GeSn3C6 in R3m was studied in rev-vdW-DF2, where its mass per unit volume equals 6.326 g/cm3, its mean NN distance equals 1.883 Å, its cell parameter a equals 3.036 Å, its unit cell dimension c equals 49.41 Å and its mean radius of the first coordination shell around the tin site equals 2.339 Å.
Experimentally, AlN (P63mc) has a volume of 10.43 Å³/atom (diffraction). Within PBE, layered hexagonal AlN in P6_3/mmc, No. 194 is found to have a volume per atom of 10 Å3/atom.
orthorhombic PtSi in Pnma, No. 62 ([001] axis strained by +3%, remaining dimensions unchanged) was studied in PET-OMat-S (machine-learned potential), where its energy relative to the unstrained structure equals 11.06 meV atom⁻¹ and its uniaxial stress σ (positive in tension) equals 7.383 GPa.
Within LDA, Zr2SiN4 in Pm (remark: doubtful) is found to have a harmonic mean of the directional hole effective masses of 1.946 m_e.
Within HSE06, ordered Hf0.5Ti0.5O2 in P2_12_12, No. 18 is found to have a theoretical minimum direct energy gap of 4.238 eV.
Within revPBE, KNbO3 in Amm2 (-1.5% biaxial strain in the (100) plane) (remark: doubtful: it includes the strain energy of another functional's geometry) is found to have an energy relative to the unstrained structure of 20.23 meV atom⁻¹.
Within PET-OMAD-S (machine-learned potential), NaLiTaNbO6 in R3 (-1% biaxial strain in the (10-10) plane) is found to have an energy relative to the unstrained structure of 1.676 meV atom⁻¹ and an average in-plane stress (σ_xx + σ_yy)/2 (tensile > 0) of -2.455 GPa.
Co2Ni2TiGe in P3m1 (at 5 GPa) was studied in LDA, where its DOS near E_F (about ±0.2 eV) equals 0.702 states/eV per atom.